Computed values

- trigonal Cd$_3$S$_2$Se in P3m1: PBE0@PBE theoretical smallest direct gap 2.189 eV
- trigonal Ga$_2$AlSbAs$_2$ in P3m1: GGA-PBEsol lowest optical phonon at the zone centre (negative if imaginary) 46.25 cm⁻¹
- monoclinic InGa$_3$Al$_4$N$_8$ (indium gallium aluminum nitride) in Cm: r²SCAN volume 11.4 Å³ per atom
- NbReS4, sheet: r²SCAN electron affinity 4.48 eV
- WVS2Se2 in P-6m2: r²SCAN (remark: doubtful: it includes the strain energy of another functional's geometry) formation energy -0.86 eV per atom
- trigonal Sr$_3$Hf$_2$SnO$_9$ (strontium hafnium tin oxide) in P$\bar{3}$m1: GGA-PBEsol mean electron effective mass 0.38 electron masses
- WMo3S8 in Pmm2, +2.4% biaxial strain in the (010) plane: PET-OMat-S+D3(BJ) (machine-learned potential) energy relative to the unstrained cell 16.62 meV/atom, mean in-plane stress, positive in tension 6.053 GPa
- GaAlAsSb in Pmm2, on the lattice of GaAlPSb: GGA-PBEsol mean distance to the nearest neighbour 2.475 Å, mean distance from the As site to its 4 nearest neighbours 2.446 Å
- B20 CoSi in P213, +0.5% biaxial strain in the (001) plane: PET-OMAD-S (machine-learned potential) energy relative to the unstrained cell 0.660 meV/atom, mean in-plane stress, positive in tension 2.011 GPa
- TiMoS4 in Pm: optB88-vdW volume 18.7 Å³ per atom
- Mn3Co6Ga2Si in P-3m1: GGA-PBE density of states within about 0.4 eV of the Fermi level 0.456 states/eV per atom, largest spin moment on one atom 3.001 μB
- tetragonal Zn$_4$P$_2$S in P4/mmm, keeping the Zn$_4$As$_2$S lattice: WC (remark: doubtful) density of states within about 0.2 eV of the Fermi level 0.332 states/eV per atom
- rhombohedral Mg$_3$Zn$_2$O$_5$ (magnesium zinc oxide) in R$\bar{3}$m: SevenNet-l3i5 (machine-learned potential) elastic constant C44 65.89 GPa
- rhombohedral InAlO$_3$ (indium aluminum oxide) in R3c, under biaxial strain of +1.5% in the (0001) plane: GGA-PBE energy relative to the unstrained cell 6.007 meV/atom, mean in-plane stress, positive in tension 6.263 GPa
- trigonal W$_4$SSe$_7$ in P3m1, (0001) in-plane biaxial strain of +2.4%, no out-of-plane cell relaxation: LDA hole mass (harmonic mean over directions) 0.944 m_e
- CsGeClI2 in Pmmm: GGA-PBE volume 39.2 Å³ per atom
- layered perovskite Sr2RuO4 in I4/mmm: GGA-PBE volume 14.0 Å³ per atom [experiment: volume = 13.60 Å³/atom (diffraction)]
- tetragonal BST50 in P4/mmm, uniaxial strain ε = -0.5% along [001]: GGA-PBE energy relative to the unstrained cell 0.283 meV/atom, uniaxial stress, positive in tension -1.239 GPa
- zinc-blende ZnS in F$\bar{4}$3m, under biaxial strain of -1% in the (111) plane: GGA-PBEsol energy relative to the unstrained cell 2.059 meV/atom, mean in-plane stress, positive in tension -1.649 GPa
- B2 TiRu, under biaxial strain of +0.8% in the (110) plane: GGA-PBE density of states within about 0.2 eV of the Fermi level 0.275 states/eV per atom, mean Fermi velocity 6.257 10⁵ m/s, energy relative to the unstrained cell 1.996 meV/atom, mean in-plane stress, positive in tension 2.730 GPa
- AlGaN2 in P4/mmm, +1% uniaxial strain along [110]: PET-OMat-S+D3(BJ) (machine-learned potential) energy relative to the unstrained cell 0.779 meV/atom, uniaxial stress, positive in tension 2.765 GPa
- monoclinic Ge$_3$SiO$_8$ in P2/m: rSCAN mean electron effective mass 0.30 electron masses
- Ti8Si7Ge in P2/m, +2.4% uniaxial strain along [100], other dimensions held: PET-OMAD-S (machine-learned potential) (remark: doubtful) energy relative to the unstrained cell 3.314 meV/atom, uniaxial stress, positive in tension 2.977 GPa
- cubic Sc$_2$Sn$_2$O$_7$ (scandium tin oxide) in Fd$\bar{3}$m, under an applied pressure of 3 GPa: PET-OMat-S (machine-learned potential) volume 11.9 Å³ per atom
- trigonal Hg$_2$Cd$_2$S$_3$Se in P3m1: SevenNet-l3i5 (machine-learned potential) shear modulus (Hill average) 14.37 GPa, Young's modulus (Hill average) 39.29 GPa, elastic constant C11 69.82 GPa, elastic constant C12 42.18 GPa, elastic constant C13 35.37 GPa, elastic constant C33 77.17 GPa
- wurtzite ZnTe in P63mc: GGA-PBE (remark: without LO-TO splitting) highest zone-center phonon frequency 171 cm⁻¹ [experiment: ZnTe (F-43m): highest zone-centre phonon = 176.8 cm⁻¹ (inelastic neutron scattering at room temperature)]
- Ti2Si3C5 in P3m1, -0.5% uniaxial strain along [0001]: GGA-PBEsol (remark: without LO-TO splitting) highest zone-center phonon frequency 854 cm⁻¹
- tetragonal Fe$_3$Co$_3$Cd$_2$C$_2$ (iron cobalt cadmium carbide) in P4mm: GGA-PBEsol density 8.963 g/cm³, mean distance to the nearest neighbour 2.052 Å, lattice constant a 3.801 Å, lattice constant c 7.607 Å, mean distance from the Cd site to its 12 nearest neighbours 2.688 Å
- orthorhombic Rh-Cu compound RhCu in Pmma, uniaxial strain ε = -2.4% along [010]: GGA-PBE density of states within about 0.2 eV of the Fermi level 1.264 states/eV per atom, mean Fermi velocity 2.634 10⁵ m/s, spin polarisation near the Fermi level -10.25 %, largest spin moment on one atom 0.612 μB
- PHF2 in P212121: rev-vdW-DF2 volume 13.4 Å³ per atom
- iron vanadate-II, [001]–[010] shear strain: +2.25%: GGA-PBE (remark: not the ground state) largest spin moment on one atom 3.965 μB, energy relative to the unstrained cell 1.123 meV/atom, shear stress 1.304 GPa [experiment: unstrained FeVO4 (P-1): ordered moment = 4.51 μB (for Fe, the largest of three sites, along the ellipse's major axis, at 2 K, by neutron diffraction)]
- monoclinic Sc$_4$InAlN$_6$ (scandium indium aluminum nitride) in Cm: PET-OMAD-S (machine-learned potential) bulk modulus 204 GPa